Calculated properties

At the MS-PBEl level, NpIrSn [P-62m] shows an average DOS within approximately ±0.4 eV of the Fermi level of 1.008 states/eV per atom, a degree of spin polarisation around E_F of 69.39 % and a largest single-site spin moment (m_max) of 3.247 μ_B.
At the HSE06+D3(BJ) level, As substituting for S (site 4 of 5) in ZrMo3S5Te3 [P3m1] (1 in 20) shows an average DOS within approximately ±0.4 eV of the Fermi level of 0.169 states/eV per atom, a degree of spin polarisation around E_F of 14.60 % and a largest single-site spin moment (m_max) of 0.206 μ_B.
At the r2SCAN level, the (100) surface of Zr3TiN4 [I4/mmm] (11.2 Å film) shows a surface energy σ of 1.51 J/m^2.
According to PBEsol, a neutral O vacancy in MgZnO2 [I-42d] (under +0.75% of biaxial strain in the (001) plane, 32-atom cell) has a calculated largest eigenvalue gap in the neighborhood of the Fermi level of 1.550 eV and a calculated E_LUMO − E_HOMO of 1.550 eV. Experimentally, Mg0.5Zn0.5O (alloy) has a band gap of 4.5 eV (film, metastable solid solution).
According to LDA, Pt3Ru4 [I4/mmm] has an average DOS within approximately ±0.2 eV of the Fermi level of 0.864 states/eV per atom.
According to PET-OMat-S+D3(BJ) (machine-learned potential), Bi6S2Se4Te3 [P-1] has a volume of 29.4 Å³/atom.
According to rVV10, neutral Vac(Hf) (next to 3 S) in Hf3S3Se2Te [P3m1] (36-atom cell, chemical potentials of the pure elements) has a formation energy of 4.25 eV.
According to PBEsol, the (100) surface of Y5PdTe4 [I4/m] (9.5 Å film) has a WF of 3.12 eV.
According to PBEsol, HgSe4SiTl2 [I-42m] has a volume of 26.2 Å³/atom.
According to PBEsol, F6Rb2Tc [P-3m1] has a unit cell dimension a of 5.940 Å and a lattice parameter c of 4.793 Å. Experiment gives it a = 5.986, c = 4.798 Å (K2GeF6 type).
At the r2SCAN level, neutral Vac(O) (2-fold site) in K3Mn2O8 [R-3m] (26-atom host supercell) (remark: doubtful) shows a largest single-site spin moment (m_max) of 1.852 μ_B.
According to PBEsol+DMFT, the (1 0 0) face of CrFe3Ir4 [I4/mmm] (film thickness 3.7 Å) has a largest persistent d-electron local moment in the paramagnet of 2.345 μ_B and a max. instantaneous d moment of 2.663 μ_B.
At the HSE12s level, Na2PRb [Pmmn] shows a calculated band-gap energy of 0.77 eV.
According to TPSSh, ordered Hf1.5Zr0.5N2O [Amm2] has a calculated band-gap energy of 2.59 eV.
According to r2SCAN, N substituting for O in BaSr3Sb2O [I4mm] (1 in 5) has a ΔE_sub of 5.10 eV.
According to r2SCAN+rVV10, the (010) surface of Mn2HfWO8 [Cmmm] (10.5 Å film) (remark: not the ground state) has a calculated band-gap energy of 0.51 eV.
At the LDA level, Ge substituting for Al in CuAlBr4 [P-42c] (1 in 4) shows a calculated largest eigenvalue gap in the neighborhood of the Fermi level of 1.753 eV and a calculated E_LUMO − E_HOMO of 0.000 eV. Experimentally, undoped CuAlBr4 (P-42c) has an optical gap of 4.39 eV (powder, diffuse reflectance onset).
At the r2SCAN level, ordered Si0.5Ge0.25Sn0.25 [Fmm2] shows a volume of 25.4 Å³/atom.
According to HSE06, Ir2SiZr [Cmcm] has an average DOS within approximately ±0.2 eV of the Fermi level of 0.447 states/eV per atom.
According to PBEsol, Zr2Ni2GaSb [I-42d] has a formation energy per atom of -0.76 eV atom⁻¹.
At the PBEsol level, N(O) (site 1 of 6) in monoclinic barium iridium trioxide [C2/m] (1 out of 18) shows a ΔE_sub of 2.94 eV.
At the r2SCAN level, Mg6O8Ti [Fm-3m] shows a formation energy per atom of -3.03 eV atom⁻¹.
At the PBEsol level, Rh3Co [P63/mmc] (remark: doubtful: two programs disagree under PBEsol) shows an average DOS within approximately ±0.4 eV of the Fermi level of 1.335 states/eV per atom.
At the RPA@r2SCAN level, H2Li2OS [Pmn21] shows a formation energy per atom of -1.28 eV atom⁻¹.
At the HISS level, neutral Vac(Ge) in Al3CuGe2Zr3 [P-62m] (27-atom host supercell) shows an average DOS within approximately ±0.4 eV of the Fermi level of 0.382 states/eV per atom.
At the vdW-DF-cx level, Si(O) in inverse spinel triiron tetraoxide (doped with 12.5% silicon) shows an average DOS within approximately ±0.4 eV of the Fermi level of 0.903 states/eV per atom, a degree of spin polarisation around E_F of -68.71 %, a net spin magnetization integrated over the cell of 17.8 μ_B and a largest single-site spin moment (m_max) of 3.765 μ_B.
At the HSE06 level, ordered GaAs0.5Sb0.5 [P1] shows a calculated E_LUMO − E_HOMO of 0.043 eV.
At the PBEsol level, BaGe2YZn2 [P-3m1] shows an elastic tensor component C33 of 82.42 GPa, an elastic tensor component C44 of 39.53 GPa, a Poisson's ratio (Hill) of 0.229, a longitudinal wave velocity of the polycrystalline aggregate of 4.401 km s⁻¹, a transverse wave speed c_T in a polycrystalline solid of 2.609 km s⁻¹ and a θ_D from the mean sound velocity of 303.1 K.
According to N12-SX, the (1 0 0) face of CuFSeSr [P4/nmm] (film thickness 6.0 Å) has an electron affinity (EA) of 1.95 eV.
According to r2SCAN, iron monosilicide (FeSi) [Pm-3m] (remark: doubtful) has a formation energy per atom of -0.27 eV atom⁻¹. Measurements on FeSi (P213) find a formation enthalpy of -80.3 kJ/mol, or -0.416 eV/atom (298 K).
At the HSE06 level, As(P) in GaHKP [P3m1] (doped with 16.7% arsenic) shows a calculated largest eigenvalue gap in the neighborhood of the Fermi level of 2.456 eV and a calculated E_LUMO − E_HOMO of 2.456 eV.
At the r2SCAN level, a neutral Y vacancy (site 2 of 2) in Y2TeSe [R3m] (28-atom cell) shows an average DOS within approximately ±0.4 eV of the Fermi level of 0.333 states/eV per atom.